compound & symmetry & functional & remark & result & lab value \\
\hline
Sc2O2ICl & Pmm2 & r²SCAN with spin-orbit coupling & - & spin splitting at the valence edge in r2SCAN 0.000 meV; Rashba coefficient of the valence edge in r2SCAN 0.01 eV Å; spin splitting at the conduction edge in r2SCAN 0.000 meV; Rashba coefficient of the conduction edge in r2SCAN 0.00 eV Å; valley splitting of the valence edge in r2SCAN 0.000 meV & - \\
monoclinic B$_{8}$S$_{15}$ & #8 & r²SCAN with independent particles and HSE06's gap, at 589 nm & - & birefringence at 589 nm, if that lies below the direct gap 0.527; refractive index at 589 nm, if that lies below the direct gap 1.88 & - \\
rhombohedral GdFeH$_{6}$ & #166 & r2SCAN meta-GGA & - & calculated band gap 0.13 eV & - \\
ThCu2 & P6/mmm & r2SCAN meta-GGA & - & energy of formation -0.18 eV/atom & - \\
CaAgP & P63/mmc & r²SCAN+rVV10 & - & energy of formation -0.85 eV/atom & - \\
hexagonal ThCoSn & #189 & r2SCAN meta-GGA & - & net moment 0.00 μB/atom & - \\
Mn2PtAl & I4/mmm & r2SCAN meta-GGA & - & root-mean-square Fermi velocity 4.98 10⁵ m/s & - \\
fluorite-type PtGa2 & Fm-3m & isotropic Eliashberg theory in PBEsol & - & superconducting temperature by isotropic Eliashberg theory 1.9 K & superconducting temperature = 1.8 K (CaF2 type) \\
ScRh6Ir & Fm-3m & r2SCAN meta-GGA & - & mean absorption of a small sphere in water from 700 to 1350 nm 1.8 μm² per μm³; mean absorption of a small sphere in water from 400 to 700 nm 10.6 μm² per μm³ & - \\
cubic Ba$_{2}$GaSbO$_{6}$ & #225 & the Wannier-Mott model (on r²SCAN's masses and permittivity) & by the Wannier-Mott model & calculated binding energy of the exciton that the optical gap counts 0.10 eV & - \\
tetragonal CaSn$_{2}$Sb$_{2}$Te & #129 & r2SCAN meta-GGA & - & calculated band gap 0.00 eV & - \\
cubic lead difluoride & - & DD-r²SCANH with spin-orbit coupling & - & calculated band gap 6.87 eV & band gap = 5.84 eV (298 K, reflectance) \\